First-principles data

Crystal; Space group; System; Method; Remark; Result; measured
gallium-doped Ge–15% Si alloy grown at 575 °C with a dopant concentration of 10^19.8 cm⁻³; -; -; VASP (PBEsol with hybrid band edges); an upper limit; log10 of the compensating charge per cm³ 12; -
Li₃AlTe₃; C222₁; -; r2SCAN+rVV10; -; net magnetic moment 0.00 μB/atom; -
SmTh₂N₂F₅; P3m1; -; DFT-r2SCAN; 4f moments left out; net magnetic moment 0.00 μB/atom; -
LaOBr; P4/nmm; -; DFT-HSE06; -; calculated least direct gap 5.18 eV; optical gap 5.35 eV (powder, diffuse reflectance edge)
ZrMoRu2; I4/mmm; -; r2SCAN+rVV10; -; net magnetic moment 0.00 μB/atom; -
PdInGa; F4̄3m; -; DFT-PBEsol; -; net magnetic moment 0.00 μB/atom; -
K2PdAs2; Cmcm; -; DFT-HSE06; -; calculated band gap 1.53 eV; -
(100) ScNi₃Ru₃P₄ surface; Pm; -; PET-MAD; -; "transition-state energy for splitting CO by a learned potential, which relaxed the structures 1.35 eV; adsorption energy of whole CO by a learned potential, which relaxed the structures -1.98 eV; energy of CO's fragments side by side by a learned potential, which relaxed the structures 0.48 eV"; -
chalcostibite-type CuSbSe₂; -; -; DFT-PBE; -; "density 5.80 g/cm³; energy above competing phases -2 meV/atom; cohesive energy 3.07 eV/atom"; -
MnBrCl; Pmmn; -; r2SCAN+rVV10; -; formation energy -1.37 eV/atom; -
(111) ThIr₂B₂ surface; Fddd; -; RPBE; -; energy of CH4's fragments side by side in RPBE -0.03 eV; -
(118) BaPd₂As₂ surface; I4/mmm; -; DFT-r2SCAN; -; surface energy 0.79 J/m2; -
(0001) simple hexagonal Sn surface; -; -; DFT-PBE; -; work function 4.10 eV; Sn (phase not stated): work function 4.42 eV (relatively uncertain value, contact potential difference)
CdZn₂₆S₂₇; F4̄3m; -; DFT-r2SCAN; -; formation energy -0.97 eV/atom; -
Li₂SiS₃; Cmc2₁; -; r2SCAN+rVV10; -; net magnetic moment 0.00 μB/atom; -
H3CO–Si–Si–NH2 dimers at +1.8% strain; -; -; DFT-PBE; -; "strain and crowding energy 0.18 eV per dimer; ionisation energy 3.77 eV"; -
CuI with 30% CuBr, doped with 10^19.5 cm⁻³ Zn, grown at 350 °C with anion share 0.6; -; -; VASP (PBEsol with hybrid band edges); -; "log10 of the holes per cm³ 18.32; acceptor level 0.176 eV"; -
(110) ReP₂ surface; Pnnm; -; DFT-r2SCAN; -; surface energy 1.00 J/m2; -
BaY2Au3Si3; P-6m2; -; DFT-PBE; -; "density 7.97 g/cm³; energy above competing phases 5 meV/atom; cohesive energy 4.45 eV/atom; states at Fermi level 0.29 per eV per atom"; -
(0001) Ac₂ThN₂ surface; P3̄m1; -; DFT-r2SCAN; -; surface energy 0.52 J/m2; -
Na₃VO₄; I4̄2m; -; the learned potential PET-OMATPES, at its own relaxed structure and not DFT's; -; "volume in a learned potential, at its own relaxed structure 14.63 Å³ per atom; formation energy in a learned potential, at its own relaxed structures -2.299 eV per atom; energy above rivals in a learned potential, at its own relaxed structures 22 meV per atom"; Na3VO4 (phase not stated): formation enthalpy -1768 kJ/mol (298 K)
normal spinel MgIn₂O₄; -; -; the study of doping limits (r2SCAN, against HSE06's band edges); -; "p-type doping limit above the valence-band top 2.03 eV; n-type doping limit below the conduction-band bottom -0.30 eV"; -
AlRh₃V₄O₁₆; C2/m; Si replacing vanadium (Si_V); DFT-r2SCAN; -; room-temperature width of the acceptor's emission band 0.20 eV; -
PbGeO₃; R3̄; -; HSE06+D3; -; net magnetic moment 0.00 μB/atom; -
B₂SeS; P3̄m1; -; r2SCAN+D4; -; formation energy -0.31 eV/atom; -
ZrNbN₂; R3̄m; -; DFT-r2SCAN; -; net magnetic moment 0.00 μB/atom; -
Pd₃PaSe₄; P4₂/mmc; -; r2SCAN+rVV10; the magnetic order is undecided; "largest atomic moment 1.00 μB; magnetisation 0.00 T; size of the spin polarisation at Fermi level 0.0 %; lead of parallel spins over the best other order -2 meV per magnetic atom"; -
ZrPdAu; Cmcm; -; DFT-r2SCAN; -; formation energy -0.79 eV/atom; -
GdHI; P-6m2; -; DFT-r2SCAN; -; net magnetic moment 2.65 μB/atom; -
LaCI; C2/m; -; r2SCAN+rVV10; -; exfoliation energy 13.7 meV/Å²; -
(001) EuNi₂Sb₂ surface; I4/mmm; -; DFT-r2SCAN; -; "barrier to splitting adsorbed H2 in r2SCAN 0.78 eV; barrier to splitting gaseous H2 in r2SCAN 0.67 eV; energy of H2's fragments side by side in r2SCAN 0.17 eV; transition-state energy for splitting H2 in r2SCAN 0.67 eV; adsorption energy of whole H2 in r2SCAN -0.11 eV"; -
ZnMnO3; R-3; -; r2SCAN+U; -; net magnetic moment 0.60 μB/atom; -